{"formula": "Sn3Si4Ge7", "sg": "R3m", "case": "R3m ordered phase, 29% dissimilar pairs", "xc": "MACE-MPA-0 (machine-learned potential)", "remark": "without LO-TO splitting", "highest optical phonon frequency at Γ [cm-1]": 312}
{"formula": "mercury barium copper oxide (HgBa2CuO4)", "sg": "P4/mmm", "case": "(001) plane strained biaxially by -1.5%", "xc": "MACE-MPA-0 (machine-learned potential)", "remark": "without LO-TO splitting", "highest optical phonon frequency at Γ [cm-1]": 587}
{"formula": "tin oxide (SnO2)", "sg": "P42/nmc", "xc": "GGA-PBEsol", "remark": "without LO-TO splitting", "highest optical phonon frequency at Γ [cm-1]": 703, "expt.": "SnO2 (rutile, P42/mnm): highest zone-centre phonon = 776 cm⁻¹ (single crystal, B2g, Raman)"}
{"formula": "InGa2Sb2As", "sg": "Imm2", "xc": "GGA-PBEsol", "remark": "without LO-TO splitting", "highest optical phonon frequency at Γ [cm-1]": 248}
{"formula": "B2 CoAl", "sg": "Pm-3m", "case": "+0.75% strain applied along the [001] axis", "xc": "GGA-PBEsol", "remark": "without LO-TO splitting", "highest optical phonon frequency at Γ [cm-1]": 340}
{"formula": "PbWO5", "sg": "Pm", "xc": "PET-MAD-S 1.6 (machine-learned potential)", "remark": "without LO-TO splitting", "highest optical phonon frequency at Γ [cm-1]": 844}
{"formula": "aluminum oxide (Al2O3)", "sg": "R-3", "case": "-1% strain applied along the [0001] axis", "xc": "GGA-PBEsol", "remark": "without LO-TO splitting", "highest optical phonon frequency at Γ [cm-1]": 734, "expt.": "unstrained Al2O3 (corundum, R-3c): highest zone-centre phonon = 751 cm⁻¹ (ceramic, Raman backscattering)"}
{"formula": "tetragonal PbTiO3", "xc": "GGA-PBE", "remark": "without LO-TO splitting", "highest optical phonon frequency at Γ [cm-1]": 755, "expt.": "highest zone-centre phonon = 626.8 cm⁻¹ (tetragonal perovskite, ceramic, 300 K, unpolarised Raman)"}
{"formula": "intermetallic YRuBi", "sg": "F-43m", "xc": "GGA-PBEsol", "remark": "without LO-TO splitting", "highest optical phonon frequency at Γ [cm-1]": 153}
{"formula": "hcp Sn", "sg": "P63/mmc", "xc": "BLYP", "remark": "without LO-TO splitting", "highest optical phonon frequency at Γ [cm-1]": 60, "expt.": "Sn (β-Sn, I41/amd): highest zone-centre phonon = 132.5 cm⁻¹ (Γ5 mode, neutron scattering)"}
{"formula": "ordered Mg0.25Zn0.75S", "sg": "P3m1", "case": "(0001) plane strained biaxially by +0.75%", "xc": "PET-OMat-S (machine-learned potential)", "remark": "without LO-TO splitting", "highest optical phonon frequency at Γ [cm-1]": 376}
{"formula": "B2NP", "sg": "P-6m2", "xc": "r²SCAN+rVV10", "remark": "without LO-TO splitting", "highest optical phonon frequency at Γ [cm-1]": 1366}
{"formula": "zirconium tin telluride (ZrSnTe)", "sg": "P4/nmm", "case": "same cell size and shape as ZrGeTe", "xc": "GGA-PBE", "remark": "without LO-TO splitting", "highest optical phonon frequency at Γ [cm-1]": 241}
{"formula": "rock-salt ZnO", "sg": "Fm-3m", "xc": "GGA-PBEsol", "remark": "without LO-TO splitting", "highest optical phonon frequency at Γ [cm-1]": 236, "expt.": "ZnO (P63mc): highest zone-centre phonon = 551.7 cm⁻¹ (single crystal, 10 K, inelastic neutron scattering)"}
{"formula": "fluorite ZrO2", "case": "12 GPa", "xc": "GGA-PBE", "remark": "without LO-TO splitting", "highest optical phonon frequency at Γ [cm-1]": 585, "expt.": "ZrO2 (monoclinic, P21/c) at ambient pressure: highest zone-centre phonon = 757 cm⁻¹ (highest Raman-active mode, Raman spectroscopy)"}
{"formula": "NaScZn4As4", "sg": "P2/m", "xc": "r²SCAN", "remark": "without LO-TO splitting", "highest optical phonon frequency at Γ [cm-1]": 231}
{"formula": "SnCSi6", "sg": "R3m", "xc": "GFN1-xTB (tight binding)", "remark": "without LO-TO splitting", "highest optical phonon frequency at Γ [cm-1]": 503}
{"formula": "NiSi", "sg": "Pmmn", "xc": "LDA", "remark": "without LO-TO splitting", "highest optical phonon frequency at Γ [cm-1]": 430, "expt.": "NiSi (Pnma): highest zone-centre phonon = 398 cm⁻¹ (film, Raman scattering at room temperature)"}
{"formula": "BN", "sg": "P-6m2", "case": "under +1.5% shear between [1-100] and [0001]", "xc": "rev-vdW-DF2", "remark": "doubtful: differences from other cells or methods may come from unequal k-meshes, smearings or other settings; without LO-TO splitting", "highest optical phonon frequency at Γ [cm-1]": 1345, "expt.": "unstrained BN (hexagonal, P63/mmc): highest zone-centre phonon = 1370 cm⁻¹ (Lorentz oscillator parameters from literature infrared data)"}
{"formula": "ordered AlAs0.5P0.5", "sg": "P3m1", "xc": "SevenNet-0 (machine-learned potential)", "remark": "without LO-TO splitting", "highest optical phonon frequency at Γ [cm-1]": 379}
{"formula": "Y2Ga2AlN5", "sg": "I-4m2", "xc": "PET-OMAD-S (machine-learned potential)", "remark": "without LO-TO splitting", "highest optical phonon frequency at Γ [cm-1]": 672}
{"formula": "hafnium sulfide (HfS2)", "sg": "P-3m1", "case": "same cell size and shape as HfSe2", "xc": "r²SCAN+rVV10", "remark": "without LO-TO splitting", "highest optical phonon frequency at Γ [cm-1]": 309, "expt.": "unstrained HfS2 (P-3m1): highest zone-centre phonon = 336 cm⁻¹ (single crystal, Raman scattering)"}
{"formula": "ordered Cd0.5Zn0.5S", "sg": "R3m", "xc": "GGA-PBEsol", "remark": "without LO-TO splitting", "highest optical phonon frequency at Γ [cm-1]": 324}
{"formula": "ordered Sc0.5In0.5N", "sg": "R-3m", "xc": "rev-vdW-DF2", "remark": "without LO-TO splitting", "highest optical phonon frequency at Γ [cm-1]": 575}